MACE-MPA-0 (machine-learned potential) predicts that MnVNP (Cc, No. 9) (ε_biax = -0.8% in the (001) plane) has a volume per atom of 11.3 A^3/atom. rev-vdW-DF2 gives AgAl (P-3m1, No. 164) a volume per atom of 16.8 A^3/atom. In experiments on AgAl (R-3m), the volume is 17.18 Å³/atom (diffraction). DFT-PBE gives Ti3Sb (Pm-3n) a volume per atom of 17.8 A^3/atom. Experiment gives Ti3Sb (Pm-3n) a volume of 17.76 Å³/atom (diffraction). DFT-PBEsol gives ZrNbSi2 (Pm, No. 6) a volume per atom of 16.2 A^3/atom. GFN1-xTB (tight binding) predicts that GeSi2 (P3m1, No. 156) (under uniaxial strain of -3% in the [0001] direction) has a volume per atom of 22.4 A^3/atom. r²SCAN+rVV10 predicts that AlB2-type NbB2 (P6/mmm, No. 191) has a volume per atom of 9.3 A^3/atom. rev-vdW-DF2 gives SnZrReSe6 (P3m1, No. 156) a volume per atom of 23.8 A^3/atom. PET-OMat-S (machine-learned potential) predicts that Cu2InGaSe4 (I-4, No. 82) (under uniaxial strain of +3% in the [001] direction) has a volume per atom of 24.1 A^3/atom.